Computed values

1. SnCdSi2O7 in C2: PBE+D3(BJ) volume 12.1 Å³/atom
2. ordered VTa0.5Nb0.5O4 in Immm, no spin: PBE energy relative to the ferromagnetic start 407.4 meV per V atom
3. Pt3Ru5 in Pmm2, +2% uniaxial strain along [100]: PBE density of states within about 0.2 eV of the Fermi level 1.188 states/eV per atom, energy relative to the unstrained cell 5.463 meV/atom, uniaxial stress, positive in tension 5.812 GPa
4. 1T-HfSe2 in P-3m1, -3% biaxial strain in the (0001) plane: MACE-MPA-0+D3(BJ) (machine-learned potential) volume 22.7 Å³/atom
5. 3R-WS2: LDA (VWN) calculated band gap 0.83 eV [experimental value: optical gap 2.07 eV (3R)]
6. ScTe in Fm-3m: PBEsol volume 24.5 Å³/atom [experimental value: ScTe (P63/mmc): volume 24.71 Å³/atom (293 K, diffraction)]
7. NbRuSr2O6 in P4/mmm: PET-OMat-S (machine-learned potential) volume 13.1 Å³/atom
8. InSe, sheet: LDA (remark: without LO-TO splitting) highest zone-center phonon 235 cm-1
9. SnO in Cmc2_1: PBE+D3(BJ) longest distance from Sn to its first shell of neighbours 2.423 Å
10. HfSiO4 in C2: PBE volume 23.5 Å³/atom [experimental value: HfSiO4 (I41/amd): volume 10.73 Å³/atom (diffraction)]
11. ZnPtLi2 in P4/mmm: PBEsol (remark: doubtful) mean Fermi velocity 4.902 10⁵ m/s
12. AlSc2N3 in Imm2: PET-OMat-S (machine-learned potential) (remark: without LO-TO splitting) highest zone-center phonon 630 cm-1